| Compound | Symmetry | Case | Theory | Remark | Result | experimental value |
|---|---|---|---|---|---|---|
| NbRuCu4 | F-43m | - | RPA@r2SCAN | - | enthalpy of formation 0.00 eV atom⁻¹ | - |
| Ca5VO6 | C2/m | - | DFT-r2SCAN | not the ground state | volume 13.0 Å³ per atom | - |
| Al4As3Sb | Pmm2 | at 1.5 GPa | DFT-PBEsol | - | lowest zone-centre optic mode frequency (negative when imaginary) 62.12 cm⁻¹; κ_l,avg (300 K) 35.11 W m-1 K-1; average κ_L at 300 K (isotopically pure) 35.47 W m-1 K-1 | - |
| copper zinc bromide (Cu₂ZnBr₄) | P4̄2m | - | AM05 | - | lowest zone-centre optic mode frequency (negative when imaginary) 46.79 cm⁻¹ | - |
| Ca2Pt5AuAl4 | Cmmm | - | WC | - | computed band gap E_g 0.00 eV | - |
| CsKLi₂ZrS₄ | P2 | - | DFT-HSE06 | - | enthalpy of formation -1.53 eV atom⁻¹ | - |
| calcium gold antimonide (CaAuSb) | P6₃mc | +1.2% uniaxial strain along [1-100] | GAM | doubtful: this method may have relaxed the cell to another structure than the given one | volume 27.4 Å³ per atom | unstrained CaAuSb (P63/mmc): volume 23.85 Å³/atom (diffraction) |
| Pb₂HgSe₂Te | P3̄m1 | - | DFT-r2SCAN | - | ρ 8.586 g cm⁻³; average nearest-neighbor distance 3.032 Å; cell length a 4.366 Å; c 10.55 Å; mean bond length between the Hg site and its 6 nearest neighbours 2.946 Å | - |
| potassium rubidium palladium hydride (KRbPdH₂) | Cmcm | - | r2SCAN+D3(BJ) | - | one-third of the trace of the high-frequency dielectric tensor 4.796; n_avg (long-wavelength limit, mean over directions) 2.190 | - |
| Zr₄AsP₃Te₂Se₂ | P1 | - | DFT-PBEsol | - | bulk modulus K 107 GPa | - |
| HfTiAu2 | P4mm | at 10 GPa | DFT-r2SCAN | - | lowest zone-centre optic mode frequency (negative when imaginary) 110.0 cm⁻¹ | - |
| platinum zinc silicide (Pt₂Zn₂Si) | P3̄m1 | on the lattice of Pt2Zn2Ge | MS1 | - | electronic density of states near the Fermi level (within about 0.2 eV) 0.320 states/eV per atom | - |
| ordered AlP₀.₅As₀.₅ | R3̄m | +1.6% biaxial strain in the (0001) plane | DFT-r2SCAN | - | computed band gap E_g 0.00 eV | - |
| TaTiCN | Imm2 | - | DFT-PBEsol | - | lowest zone-centre optic mode frequency (negative when imaginary) 154.7 cm⁻¹; λ 0.861; electronic mean free path at T = 300 K 1.859 nm | - |
| HfNbSi₂C₄ | P3m1 | -2.25% biaxial strain in the (0001) plane | DFT-r2SCAN | - | electronic density of states near the Fermi level (within about 0.2 eV) 0.376 states/eV per atom; E_strain 15.17 meV atom⁻¹; half-trace of the in-plane stress tensor (compression negative) -8.822 GPa | - |
| V2Fe3Al | P4/mmm | - | DFT-PBEsol | - | electronic density of states near the Fermi level (within about 0.4 eV) 0.889 states/eV per atom; spin polarization ratio near the Fermi energy 31.10 %; maximum atom-resolved spin moment 0.863 Bohr magnetons | - |
| zinc-blende magnesium selenide | - | +2.4% biaxial strain in the (111) plane | DFT (LDA) | - | ε_s 7.4 | - |
| YCuP | P-62m | on the lattice of YRuP | DFT-HSE06 | - | computed band gap E_g 0.00 eV | - |
| Zn₃SbI₃ | Pm | - | PET-OMAD-S (machine-learned potential) | without LO-TO splitting | highest Γ-point phonon frequency 246 cm⁻¹ | - |
| calcium magnesium sulfide (CaMgS₂) | P4/mmm | +3.6% biaxial strain in the (001) plane | DFT (LDA) | - | volume 20.6 Å³ per atom | - |
| B₃P₂Bi | P3m1 | - | PET-OMAD-S (machine-learned potential) | - | enthalpy of formation 0.17 eV atom⁻¹ | - |
| sodium iodate (NaIO₃) | Pmn2₁ | - | DSH | - | onset energy of strong light absorption (abs. coeff. 10/μm) 4.688 eV; reflectance at 589 nm 9.707 %; index of refraction n for 589 nm light 1.905; k (589 nm) 0.000; index of refraction n for 193 nm light 2.160; k (193 nm) 0.963 | NaIO3 (orthorhombic, Pnma): refractive index 1.63 (at 589 nm, middle principal value) |
| CaCu2Zn2B | P4/mmm | - | TPSS | - | volume 15.0 Å³ per atom | - |
| β-arsenic(III) telluride | - | +0.8% biaxial strain in the (0001) plane | PET-OMAD-S+D3(BJ) (machine-learned potential) | - | volume 25.6 Å³ per atom | unstrained As2Te3 (C2/m): volume 28.35 Å³/atom (300 K, diffraction) |